Calculations on the (10-10) face of rhombohedral sodium lanthanum telluride (NaLaTe<sub>2</sub>) (space group R-3m) (6.6 Å slab) with vdW-DF-C09 yield an IP of 4.18 eV.
Calculations on a nanosheet of rhombohedral ScSbSeTe<sub>2</sub> (space group R3m) (layer number N = 1) with LDA (remark: doubtful) yield an IP of 5.97 eV.
With PBEsol, we obtain for a (110) surface slab of Si<sub>2</sub>N<sub>2</sub>O (thickness of about 9 Å, with substitution of the outermost N by Sb) an IP of 4.98 eV.
With HSEsol, we obtain for the (110) surface of zinc-blende SiGe (space group F-43m) (9.8 Å film, hydrogen-capped) an IP of 4.93 eV.
Calculations on the (010) surface of marcasite-type RuSb2 (space group Pnnm) (6.7 Å film) with HSEsol (remark: doubtful: the step to a band edge, which was taken from another method's bands, may not hold here) yield an IP of 5.21 eV.
With r²SCAN, we obtain for orthorhombic NaNO<sub>2</sub> (010) (space group Imm2) (8.2 Å slab) an IP of 6.52 eV.
With HSEsol, we obtain for the (10-11) surface of corundum-type In2O3 (space group R-3c) (9.2 Å film) an IP of 7.82 eV. When In2O3 (Ia-3) is measured, the ionisation energy is 8.15 eV.
Calculations on a nanosheet of hafnium tin molybdenum sulfide (HfSnMoS<sub>6</sub>) with PBEsol yield an IP of 5.77 eV.
With LDA, we obtain for orthorhombic MgSiN<sub>2</sub> (010) (13.0 Å slab) an IP of 5.60 eV.
Calculations on orthorhombic CrCS (100) (space group Pmn2<sub>1</sub>) (4.3 Å slab) with LDA (remark: doubtful: the cell's symmetry or starting geometry may have kept it from a lower structure) yield an IP of 4.49 eV.
Calculations on a nanosheet of r-BN (4 layers thick) with optB86b-vdW (remark: doubtful) yield an IP of 5.60 eV.
Calculations on a sheet of PbS with r²SCAN+rVV10 yield an IP of 4.61 eV.
With HSE06@PBE, we obtain for a nanosheet of hexagonal tungsten sulfide (WS<sub>2</sub>) (space group P6<sub>3</sub>/mmc) (5 layers thick) an IP of 5.24 eV. In the lab, WS2 (R3m) shows an ionisation energy of 5.74 eV (film, 1 layer).
With PBE, we obtain for GaCsS<sub>2</sub>-mC16 (001) (space group C2/c) (5.5 Å slab) an IP of 4.97 eV.
With PBEsol, we obtain for tetragonal PbFBr (100) (space group P4/nmm) (10.4 Å slab) an IP of 6.11 eV.
With HSE06+D3(BJ), we obtain for a sheet of Sb2Se3 (space group Pnma) (1 layer) an IP of 5.54 eV. Experimentally, Sb2Se3 (orthorhombic, Pbnm setting, Pnma) has an ionisation energy of 5.13 eV ((100) face, XPS valence band edge and secondary electron cut-off).
With PBEsol, we obtain for trigonal Pb<sub>3</sub>STe<sub>2</sub> (10-10) (space group P-3m1) (11.7 Å slab) an IP of 4.61 eV.
With HSE06@PBE, we obtain for a nanosheet of orthorhombic Ge<sub>2</sub>SSe (space group Pmc2<sub>1</sub>) (2 layers thick) (remark: doubtful) an IP of 4.88 eV. When Ge2SSe (alloy, Pnma) is measured, the ionisation energy is 5.6 eV (XPS).
Calculations on a (11-20) film of KYF4 (about 8 Å thick (on the ordered crystal's own axes), with Cs for the outermost K) with HSE06@PBE yield an IP of 9.12 eV.
Calculations on the (0001) surface of β-Si3N4 (space group P63/m) (4.4 Å film) with PBE yield an IP of 5.84 eV.
With r²SCAN, we obtain for the (010) face of monoclinic yttrium scandium nitride (YScN<sub>2</sub>) (space group C2/m) (8.3 Å slab) an IP of 2.99 eV.
With PBE, we obtain for trigonal Cd<sub>2</sub>SeTe (11-20) (space group P3m1) (6.7 Å slab) an IP of 5.58 eV.
Calculations on alpha-PbF<sub>2</sub> (010) (space group Pnma) (7.7 Å slab) with PBEsol yield an IP of 6.61 eV.
With HSE06@PBE, we obtain for a sheet of HfZrS4 (space group C2/m) (2 layers) an IP of 6.88 eV.